DFT results

crystal, space group, system, method, remark, result, observed
tetragonal CaTiO₃, I4/mcm, uniaxial strain ε = +0.8% along [100], rigid-ion Morse (force field), -, strain-induced change in total energy 0.539 meV atom⁻¹; uniaxial stress σ (positive in tension) 1.913 GPa, -
C₁₂H₁₂Cl₄N₂Ni, P1̄, in the C₁₂H₁₂Cl₄N₂Pd lattice, r2SCAN+D3(BJ), -, average nearest-neighbor distance ⟨dNN⟩ 1.276 Å; mean bond length between the Ni site and its 4 nearest neighbours 2.199 Å, -
WPd₃Rh₅, Imm2, -, AM05, -, D(E) averaged from about 0.2 eV below to about 0.2 eV above EF 1.032 states/eV per atom, -
BaRh₃Zn₂, P6/mmm, -2.4% (0001) biaxial strain, r2SCAN+SOC, -, strain-induced change in total energy 13.80 meV atom⁻¹; average in-plane stress (tensile positive) -5.328 GPa, -
C₁₂H₄F₄Cl₂O₂, P1̄, under 4 GPa, r²SCAN, -, theoretical band-gap energy 0.94 eV, -
BiP, R3m, under 0.5 GPa, PBEsol, doubtful: the gap is so narrow that the bands may be crossed or inverted, theoretical band-gap energy 0.02 eV, -
HfTiZr₄Si₄, P4/m, -1% (001) biaxial strain, rev-vdW-DF2, -, D(E) averaged from about 0.2 eV below to about 0.2 eV above EF 0.897 states/eV per atom, -
NiCu₄, I4/mmm, -, PET-OMat-S (machine-learned potential), -, formation energy from the elements 0.01 eV atom⁻¹, -
Sc₆RuTe₂, P6̄2m, -, PBEsol, -, formation energy from the elements -0.76 eV atom⁻¹, -
HfMn₂Cu, P4/mmm, -, PBEsol, -, lowest zone-centre optic mode frequency (negative when imaginary) 130.8 cm⁻¹, -
Mo2FeGaN, P4/mmm, on the lattice of Cr2FeGaN, PBEsol, -, transverse acoustic velocity vT in polycrystalline form 4.401 km s⁻¹; Debye temperature (elastic) 668.5 K, -
Sr2GeO2Se2, C2/m, on the lattice of Sr2GeO2S2, r²SCAN, doubtful, CBM effective mass 1.06 m_e, -
Co₃Si, P6₃/mmc, uniaxial strain ε = +2% along [0001], HSE06, -, theoretical band-gap energy 0.00 eV, "unstrained Co3Si (phase not stated): band gap 0 eV (metallic, no gap)"
Fe₄AlSi₃, P4/mmm, -, LAK, -, volume 10.6 Å^3/atom, -
Na₂O, P3̄m1, -, r²SCAN, -, formation energy from the elements -1.19 eV atom⁻¹, Na2O (Fm-3m): formation enthalpy -414.22 kJ/mol (298.15 K)
D03 Fe₃Si, -, -, optB86b-vdW, -, D(E) averaged from about 0.2 eV below to about 0.2 eV above EF 0.887 states/eV per atom; avg. Fermi velocity vF 2.178 10⁵ m/s; spin polarization ratio near the Fermi energy 5.77 %; G_VRH 103.3 GPa; Hill Young's modulus EH 267.9 GPa; C11 298.7 GPa, "shear modulus 88 GPa (experimental value quoted from Rausch and Kayser), Young's modulus 228 GPa (experimental value quoted from Rausch and Kayser), C11 232 GPa (single crystal, 293 K, ultrasonic)"
NaLa₂TaO₆, P2₁/c, "biaxially strained by -1.5% in the (001) plane, cell otherwise fixed", PBEsol, -, strain-induced change in total energy 6.158 meV atom⁻¹; average in-plane stress (tensile positive) -4.469 GPa, -
Cs2InCrBr6, Fm-3m, -, MVS, not the ground state, hole conductivity effective mass (directional harmonic mean) 0.126 m_e; maximum spin magnetic moment on a single atom 3.204 μB, -
TiCo3, Fm-3m, -, HSE06, doubtful, D(E) averaged from about 0.2 eV below to about 0.2 eV above EF 0.426 states/eV per atom; spin polarization ratio near the Fermi energy -19.48 %; maximum spin magnetic moment on a single atom 2.075 μB, -
LaPtNi₃Pd, Imma, -, PBEsol, -, D(E) averaged from about 0.4 eV below to about 0.4 eV above EF 1.041 states/eV per atom, -
Ca₂MgRu₂, Immm, -, PBEsol, -, lowest zone-centre optic mode frequency (negative when imaginary) 81.56 cm⁻¹, -
Ruddlesden-Popper Ba₂ZrO₄, -, uniaxial strain ε = +3% along [001], HSE06, -, strong-absorption onset (α = 10 μm⁻¹) 5.688 eV; R(589 nm) 10.62 %; refractive index n (λ = 589 nm) 1.967; extinction coefficient k at 589 nm 0.000; refractive index n (λ = 193 nm) 2.625; extinction coefficient k at 193 nm 0.604, -
Ga2B4AsSb5, Pmm2, -, optB88-vdW, doubtful: it includes the strain energy of another functional's geometry, formation energy from the elements 0.28 eV atom⁻¹, -
Co₃RhAl₄, Im3̄m, -, MACE-MPA-0 (machine-learned potential), without LO-TO splitting, highest Γ-point phonon frequency 372 cm⁻¹, -